First-principles data

Task: estimate the DFT (r2SCAN) result for monoclinic LiVO3 (C2/c).
Answer: V/N 11.6 Å3/atom

Q: What does DFT (r2SCAN) give for K2BeO2 (P21/c)?
A: The V/N is 15.9 Å3/atom.

Task: estimate the DFT (r2SCAN) result for Ni3Ag2Ge (P-1).
Answer: V/N 13.4 Å3/atom

Task: estimate the r2SCAN+rVV10 result for LiAlSnSe4 (I-4).
Answer: V/N 26.0 Å3/atom

Task: estimate the DFT (r2SCAN) result for KNa3Ba2O4 (Cmme).
Answer: V/N 18.1 Å3/atom

Task: estimate the DFT (r2SCAN) result for T2-MgAl2C2 (P-3m1).
Answer: V/N 11.4 Å3/atom
Experiment gives it a volume of 11.49 Å³/atom (298 K, diffraction).

Q: What does DFT (r2SCAN) give for MgPd2Sn (Fm-3m)?
A: The V/N is 16.7 Å3/atom.

Q: What does DFT (r2SCAN) give for NaInP2O7 (P21/c)?
A: The V/N is 12.7 Å3/atom.
In experiments on it, the volume is 12.70 Å³/atom (293 K, diffraction).